First-principles data

We ran DFT-r2SCAN on the (01$\bar{1}$2) surface plane of AgAlF$_{6}$ (R$\bar{3}$) and found that its semilocal ionisation energy is 9.58 eV and its semilocal electron affinity is 8.23 eV.
When Ti32Ga4Ge8As4O (Amm2) (no spin) is calculated with DFT-r2SCAN, the density is 5.92 g/cm³, the cohesive energy is 4.87 eV/atom and the states at Fermi level is 0.523 per eV per atom.
When Y2Ge3Te6 (C2/m) is calculated with r2SCAN+rVV10, the volume is 30.6 Å³/atom.
We ran r2SCAN+rVV10 on Li$_{4}$P$_{2}$Se$_{6}$ (C2/m) and found that its shear modulus is 17 GPa and its Young's modulus is 41 GPa.
When a neutral N vacancy in Sc19Ti13N32 (R32) is calculated with DFT-r2SCAN, the change of the net moment by a vacancy is 0.00 μB.
When IO$_{3}$ThY (P$\bar{3}$m1) is calculated with DFT-r2SCAN, the net magnetic moment is 0.00 μB/atom.
When the (331) surface plane of InMgNi (F$\bar{4}$3m) (spin polarization neglected) is calculated with DFT-r2SCAN, the surface energy is 1.04 J/m2.
When Ca$_{3}$O$_{4}$V (I4/mmm) is calculated with r2SCAN+U, the density is 3.81 g/cm³ and the energy above competing phases is 59 meV/atom.
When beta-CCuNS (R3m) is calculated with DFT-HSE06, the computed band gap is 3.53 eV. In the lab, it shows a band gap of 3.6 eV (beta, hexagonal (rhombohedral), powder, UV-visible absorption).
We ran PBEsol ΔSCF, scaled to measurement on Al$_{2}$Ca$_{3}$Hf$_{2}$O$_{12}$Si (I4$_{1}$/acd) and found that its estimated energy of Ce³⁺'s lowest 4f-5d absorption is 2.93 eV.
We ran RPBE on the (112) surface plane of FeMn$_{2}$Rh$_{3}$Sb$_{2}$ (P$\bar{4}$m2) and found that its adsorption energy of O by RPBE is -0.15 eV.
When the (10$\bar{1}$2) surface plane of Bi$_{18}$CIn$_{5}$Zr$_{30}$ (P$\bar{3}$1m) is calculated with DFT-PBEsol, the work function is 3.90 eV.